Calculated properties

PET-MAD-S 1.6 (machine-learned potential) predicts that Ga$_2$Al$_2$B$_3$As$_7$ [I$\bar{4}$m2, no. 119] (remark: without LO-TO splitting) has a highest zone-center phonon frequency of 599 cm⁻¹.
PET-OMat-S+D3(BJ) (machine-learned potential) gives chalcopyrite cadmium silicon arsenide (remark: without LO-TO splitting) a highest zone-center phonon frequency of 387 cm⁻¹.
PBE+D3 gives In2O2BrI [P4mm] (remark: without LO-TO splitting) a highest zone-center phonon frequency of 554 cm⁻¹.
SevenNet-l3i5 (machine-learned potential) gives LiScNbS$_4$ [P2/m, no. 10] (remark: without LO-TO splitting) a highest zone-center phonon frequency of 354 cm⁻¹.
SevenNet-l3i5 (machine-learned potential) predicts that PbSnO$_2$Te [I4mm, no. 107] (remark: without LO-TO splitting) has a highest zone-center phonon frequency of 461 cm⁻¹.
r²SCAN gives L10 CuNi (remark: without LO-TO splitting) a highest zone-center phonon frequency of 288 cm⁻¹.
GGA-PBE gives In$_2$AlP$_2$As [I$\bar{4}$m2, no. 119] (remark: without LO-TO splitting) a highest zone-center phonon frequency of 387 cm⁻¹.
SevenNet-l3i5+D3(BJ) (machine-learned potential) predicts that ordered Rb$_{0.5}$Na$_{0.5}$TaO$_3$ [P4/mmm, no. 123] (remark: without LO-TO splitting) has a highest zone-center phonon frequency of 844 cm⁻¹.
PET-OMat-S (machine-learned potential) gives Al$_3$PAsSb [P3m1, no. 156] (remark: without LO-TO splitting) a highest zone-center phonon frequency of 409 cm⁻¹.
PBE+D4 gives copper(I) oxide (Cu$_2$O) [Pn$\bar{3}$m, no. 224] (uniaxial [110] strain of +4.5%) (remark: without LO-TO splitting) a highest zone-center phonon frequency of 651 cm⁻¹. Experiment gives unstrained Cu2O (cuprite, Pn-3m) a highest zone-centre phonon of 605 cm⁻¹ (single crystal, infrared reflectance with Kramers-Kronig transformation).
MACE-MPA-0 (machine-learned potential) gives Ag$_2$CuSn [I$\bar{4}$m2, no. 119] (remark: without LO-TO splitting) a highest zone-center phonon frequency of 144 cm⁻¹.
MACE-MPA-0 (machine-learned potential) gives Li$_2$ScTaCo$_4$ [R$\bar{3}$m, no. 166] (remark: without LO-TO splitting) a highest zone-center phonon frequency of 471 cm⁻¹.
PET-OMAD-S (machine-learned potential) gives an atomically thin sheet of lead(II) chloride (PbCl$_2$) (constrained to the PbBr$_2$ lattice) (remark: without LO-TO splitting) a highest zone-center phonon frequency of 167 cm⁻¹.
GGA-PBEsol predicts that wurtzite CuCl [P63mc] (+3% biaxial strain in the (0001) plane, other dimensions held) (remark: without LO-TO splitting) has a highest zone-center phonon frequency of 245 cm⁻¹. In the lab, unstrained CuCl (F-43m) shows a highest zone-centre phonon of 173 cm⁻¹ (single crystal, 80 K, Raman).
GGA-PBEsol gives CrMoN$_2$ [P$\bar{3}$m1, no. 164] (remark: without LO-TO splitting) a highest zone-center phonon frequency of 651 cm⁻¹.
GGA-PBEsol predicts that WC-type hafnium monosulfide (remark: without LO-TO splitting) has a highest zone-center phonon frequency of 324 cm⁻¹.
LDA gives rock-salt HfC [Fm-3m] (remark: without LO-TO splitting) a highest zone-center phonon frequency of 460 cm⁻¹.
PET-OMAD-S (machine-learned potential) predicts that ordered In$_{0.8}$Al$_{0.2}$Sb [R3m, no. 160] (remark: without LO-TO splitting) has a highest zone-center phonon frequency of 306 cm⁻¹.
r²SCAN gives ordered Mg$_{0.2}$Zn$_{0.8}$O [C2/m, no. 12] (-1% (001) biaxial strain) (remark: without LO-TO splitting) a highest zone-center phonon frequency of 532 cm⁻¹.
PET-OMAD-S (machine-learned potential) gives W$_6$ZnSiSe$_6$ [P$\bar{6}$, no. 174] (remark: without LO-TO splitting) a highest zone-center phonon frequency of 250 cm⁻¹.
GGA-PBEsol predicts that B1 lead(II) selenide (-2% (001) biaxial strain) (remark: without LO-TO splitting) has a highest zone-center phonon frequency of 80 cm⁻¹. Experimentally, unstrained PbSe (Fm-3m) has a zone-centre TO phonon of 5.4 meV (far-infrared reflection).
LDA gives zinc-blende GaSb [F-43m] (-2.4% uniaxial strain along [001]) (remark: without LO-TO splitting) a highest zone-center phonon frequency of 230 cm⁻¹. In experiments on GaSb (F-43m), the highest zone-centre phonon is 226 cm⁻¹ (by Raman scattering, on a bulk sample).
GGA-PBE predicts that BaAg$_2$ZrTe$_4$ [Cmm2, no. 35] (at 1 GPa) (remark: without LO-TO splitting) has a highest zone-center phonon frequency of 238 cm⁻¹.
GGA-PBEsol predicts that KNaTe [Pnma, no. 62] (remark: without LO-TO splitting) has a highest zone-center phonon frequency of 174 cm⁻¹.